Calculated properties

NiMnFeCl6 (space group Pnn2) by DFT (r2SCAN) => largest atomic moment 4.37 μB, magnetisation 0.00 T, lead of parallel spins over the best other order -62 meV per magnetic atom
Y3Co2In4 (space group P-6) by DFT (r2SCAN) => largest atomic moment 1.32 μB, magnetisation 0.05 T, size of the spin polarisation at Fermi level 33 %, lead of parallel spins over the best other order -29 meV per magnetic atom
MnCrO3 (space group Cc) by DFT (r2SCAN) (remark: the magnetic order is undecided) => largest atomic moment 3.25 μB, magnetisation 0.00 T, lead of parallel spins over the best other order -49 meV per magnetic atom
Rb3W2I9 (space group R3m) by r²SCAN+rVV10 => largest atomic moment 1.43 μB, magnetisation 0.00 T, lead of parallel spins over the best other order -168 meV per magnetic atom
Ti6Ru2Os7Ge5 (space group R3m) by DFT (r2SCAN) => largest atomic moment 1.15 μB, magnetisation 0.00 T, size of the spin polarisation at Fermi level 0.0 %, lead of parallel spins over the best other order -1 meV per magnetic atom
RbRuBrF5 (space group P21/m) by r²SCAN+rVV10 => largest atomic moment 1.44 μB, magnetisation 0.00 T, lead of parallel spins over the best other order -73.1 meV per magnetic atom
MoO(OH)2·H2O (space group Pc) by r²SCAN+U+rVV10 => largest atomic moment 0.96 μB, magnetisation 0.00 T, lead of parallel spins over the best other order -10 meV per magnetic atom
LiWF4 (space group P2/c) by r²SCAN+U => largest atomic moment 1.44 μB, magnetisation 0.00 T
Yb2TiS4 (space group Cmmm) by DFT (r2SCAN) => largest atomic moment 0.52 μB, magnetisation 0.00 T, size of the spin polarisation at Fermi level 99 %
perovskite thallium nickelate by r²SCAN+U => largest atomic moment 1.55 μB, magnetisation 0.22 T, lead of parallel spins over the best other order 10 meV per magnetic atom
CsTiF4 (space group P4/mmm) by DFT (PBE) => largest atomic moment 0.70 μB, magnetisation 0.11 T, size of the spin polarisation at Fermi level 100 %, lead of parallel spins over the best other order 2 meV per magnetic atom
V4Zn2O (space group P4/mmm) by DFT (r2SCAN) => largest atomic moment 2.00 μB, magnetisation 0.00 T, size of the spin polarisation at Fermi level 0.0 %, lead of parallel spins over the best other order -125 meV per magnetic atom
EuOI (space group P4/nmm) by r²SCAN+rVV10 (remark: the magnetic order is undecided) => largest atomic moment 6.04 μB, magnetisation 0.95 T, size of the spin polarisation at Fermi level 97 %, lead of parallel spins over the best other order 1 meV per magnetic atom
LaEu2Pd4As4 (space group Pmmm) by DFT (r2SCAN) (remark: the magnetic order is undecided) => largest atomic moment 6.77 μB, magnetisation 0.70 T, size of the spin polarisation at Fermi level 56 %, lead of parallel spins over the best other order 3 meV per magnetic atom
RbTi(SO4)2 (space group C2/m) by DFT (r2SCAN) => largest atomic moment 0.72 μB, magnetisation 0.06 T, lead of parallel spins over the best other order 2 meV per magnetic atom
FeCr2Te4 (space group C2/m) by r²SCAN+rVV10 => largest atomic moment 3.25 μB, magnetisation 0.67 T, size of the spin polarisation at Fermi level 36 %, lead of parallel spins over the best other order 16 meV per magnetic atom
copper manganese arsenide (space group Pnma) by DFT (PBE) => largest atomic moment 3.55 μB, magnetisation 0.00 T, size of the spin polarisation at Fermi level 0.0 %, lead of parallel spins over the best other order -191 meV per magnetic atom [measured: ordered moment 4.3 μB (for Mn, give or take 0.2, at 6 K, by neutron diffraction, on a single crystal of Cu₀.₉₈Mn₀.₉₆As)]
HgPdV2S4 (space group C2/m) by DFT (r2SCAN) => largest atomic moment 1.41 μB, magnetisation 0.00 T, size of the spin polarisation at Fermi level 0.0 %
Cs2MnFe2Se4 (space group Ibam) by DFT (r2SCAN) (remark: the magnetic order is undecided) => largest atomic moment 4.09 μB, magnetisation 0.14 T, lead of parallel spins over the best other order -185 meV per magnetic atom
chromium monogermanide (space group C2/m) by DFT (r2SCAN) => largest atomic moment 2.74 μB, lead of parallel spins over the best other order -233 meV per magnetic atom
CsTc2Br9 (space group P-6m2) by r²SCAN+rVV10 => largest atomic moment 2.04 μB, magnetisation 0.00 T
FeHf(BO3)2 (space group P-1) by DFT (PBE) => largest atomic moment 3.40 μB, magnetisation 0.00 T, lead of parallel spins over the best other order -2 meV per magnetic atom
KNi2Co2Se4 (space group I-4m2) by r²SCAN+rVV10 => largest atomic moment 2.03 μB, magnetisation 0.00 T, size of the spin polarisation at Fermi level 0.0 %, lead of parallel spins over the best other order -5.9 meV per magnetic atom
MnPdAs (space group F-43m) by r²SCAN+rVV10 => largest atomic moment 4.07 μB, magnetisation 0.93 T, size of the spin polarisation at Fermi level 50 %, lead of parallel spins over the best other order 117 meV per magnetic atom